Calculated properties

- La₂Ru₂Zn (space group Immm): PBEsol+DMFT largest long-lived d-shell local moment in the paramagnetic state 0.160 μ_B, largest unscreened (instantaneous) d-shell local moment 1.488 μ_B, mass enhancement factor 1.209
- MgLaPt2P2 (space group P-3m1): N12 mean density of states in a window of roughly ±0.2 eV centred on EF 0.318 states/eV per atom, Hill-averaged shear modulus GH 31.90 GPa, VRH Young's modulus 86.88 GPa, C11 246.2 GPa, C12 141.9 GPa, C13 78.20 GPa
- TaPt (space group Pmma), -2% uniaxial strain along [001]: r2SCAN lowest optical phonon frequency at Γ (imaginary shown as negative) 56.48 cm-1
- CdGa₂Se₄ (cadmium selenogallate) (space group P-42m), on the lattice of CdGa2S4: PBEsol (remark: without LO-TO splitting) ω_max(Γ) 292 cm-1; vs observed: unstrained CdGa2Se4 (I-4): highest zone-centre phonon = 257 cm⁻¹ (single crystal, room-temperature Raman)